First-principles data

titanium iridium silicide Ti7IrSi8 in Pm, +1% (001) biaxial strain, out-of-plane dimension fixed by DFT (PBEsol) → mean nearest-neighbor separation 2.488 Å, shortest Ti nearest-neighbour distance 2.514 Å, maximum distance from Ti to its first-shell neighbors 2.743 Å
hafnium tin oxide HfSnO4 in Cmmm, -2.25% (001) biaxial strain, out-of-plane dimension fixed by DFT (PBEsol) → mean nearest-neighbor separation 2.030 Å, shortest O nearest-neighbour distance 2.023 Å, maximum distance from O to its first-shell neighbors 2.059 Å
niobium tungsten molybdenum sulfide NbWMo2S8 in P3m1, +2.25% (0001) biaxial strain, out-of-plane dimension fixed by PBE+D3(BJ) → mean nearest-neighbor separation 2.434 Å, shortest S nearest-neighbour distance 2.424 Å, maximum distance from S to its first-shell neighbors 2.457 Å
TiRu intermetallic in P4/nmm, using the TiCu cell parameters by DFT (PBEsol) → mean nearest-neighbor separation 2.498 Å, Ru-site bond length averaged over the 9 nearest neighbours 2.668 Å
Fe2Co6NiSi3 in I4/mmm, +2% uniaxial strain along [100], other dimensions held by DFT (PBEsol) → mean nearest-neighbor separation 2.379 Å, shortest Co nearest-neighbour distance 2.357 Å, maximum distance from Co to its first-shell neighbors 2.801 Å
AlAg intermetallic in R-3m, using the AlCu cell parameters by DFT (PBEsol) → mean nearest-neighbor separation 2.582 Å, Ag-site bond length averaged over the 12 nearest neighbours 2.665 Å
GeS, atomically thin sheet, +0.75% in-plane biaxial strain by DFT (PBE) → mean nearest-neighbor separation 2.421 Å, thickness d from the bottommost to the topmost atom 2.547 Å, shortest S nearest-neighbour distance 2.421 Å, maximum distance from S to its first-shell neighbors 2.472 Å
chalcopyrite CuGaTe2, using the CuAlTe2 cell parameters by DFT (PBEsol) → mean nearest-neighbor separation 2.568 Å, Ga-site bond length averaged over the 4 nearest neighbours 2.644 Å
PtNiGe2 in Pmc21, +3.6% biaxial strain in the (001) plane, other dimensions held by DFT (PBE) → mean nearest-neighbor separation 2.466 Å, shortest Ge nearest-neighbour distance 2.454 Å, maximum distance from Ge to its first-shell neighbors 3.084 Å
Ge3SiO8 in P2, +4.5% shear strain between [001] and [010] by DFT (PBE) → mean nearest-neighbor separation 1.838 Å, shortest O nearest-neighbour distance 1.777 Å, maximum distance from O to its first-shell neighbors 2.030 Å
Zr2NbV2Re intermetallic in C2/m, +3% (010) biaxial strain, out-of-plane dimension fixed by DFT (PBEsol) → mean nearest-neighbor separation 2.809 Å, shortest Re nearest-neighbour distance 2.658 Å, maximum distance from Re to its first-shell neighbors 2.706 Å
SiGe in I-4m2, using the SiSn cell parameters by DFT (PBE) → mean nearest-neighbor separation 2.788 Å, Ge-site bond length averaged over the 6 nearest neighbours 2.874 Å
tantalum arsenide TaAs in P-6m2, +3% (0001) biaxial strain, out-of-plane dimension fixed by DFT (PBE) → mean nearest-neighbor separation 2.677 Å, shortest Ta nearest-neighbour distance 2.677 Å, maximum distance from Ta to its first-shell neighbors 2.677 Å
Mo2SeTe3, sheet, +1.5% biaxial strain in its plane by PBE+D3(BJ) → mean nearest-neighbor separation 2.663 Å, thickness d from the bottommost to the topmost atom 10.27 Å, shortest Te nearest-neighbour distance 2.692 Å, maximum distance from Te to its first-shell neighbors 2.845 Å
potassium scandium silver sulfide KSc2AgS4 in P2/m, using the KSc2AgSe4 cell parameters by DFT (PBEsol) → mean nearest-neighbor separation 2.724 Å, first-shell ⟨d⟩ at the S site 2.779 Å
In4Ga3P2As5 in R3m, +2.4% (0001) biaxial strain, out-of-plane dimension fixed by DFT (PBE) → mean nearest-neighbor separation 2.568 Å, shortest Ga nearest-neighbour distance 2.501 Å, maximum distance from Ga to its first-shell neighbors 2.598 Å
GeSi2C2Sn in Cm, +1.5% [010] uniaxial strain, lateral dimensions fixed by DFT (r2SCAN) → mean nearest-neighbor separation 2.027 Å, shortest Ge nearest-neighbour distance 2.310 Å, maximum distance from Ge to its first-shell neighbors 2.551 Å
Al3SbAs2 in P3m1, sheared by +6.75% between the [11-20] and [1-100] axes by DFT (PBE) → mean nearest-neighbor separation 2.507 Å, shortest Al nearest-neighbour distance 2.483 Å, maximum distance from Al to its first-shell neighbors 2.684 Å
tantalum nitride TaN in I4_1md, -1.5% (110) biaxial strain, out-of-plane dimension fixed by DFT (r2SCAN) → mean nearest-neighbor separation 2.182 Å, shortest Ta nearest-neighbour distance 2.182 Å, maximum distance from Ta to its first-shell neighbors 2.226 Å
YGaN2 in Pmc21, on the lattice of InGaN2 by DFT (PBEsol) → mean nearest-neighbor separation 1.981 Å, Y-site bond length averaged over the 4 nearest neighbours 2.202 Å
hafnium zirconium carbide Hf2ZrC3 in I4/mmm, using the Hf2TiC3 cell parameters by DFT (r2SCAN) → mean nearest-neighbor separation 2.259 Å, Zr-site bond length averaged over the 6 nearest neighbours 2.280 Å
Ga3AlSbPAs2 in Pm, +1.5% biaxial strain in the (001) plane, other dimensions held by DFT (PBEsol) → mean nearest-neighbor separation 2.458 Å, shortest Al nearest-neighbour distance 2.412 Å, maximum distance from Al to its first-shell neighbors 2.510 Å
Bi2InSbSe6, atomically thin sheet by DFT (r2SCAN) → mean nearest-neighbor separation 2.799 Å, thickness d from the bottommost to the topmost atom 6.863 Å, lattice parameter a 4.069 Å, b-axis length 7.080 Å, first-shell ⟨d⟩ at the Se site 2.914 Å
ε-Fe3N by DFT (PBE) → mean nearest-neighbor separation 1.912 Å, lattice parameter a 4.674 Å, cell length c 4.322 Å, Fe-site bond length averaged over the 2 nearest neighbours 1.912 Å [measured: a = 4.698, c = 4.379 Å]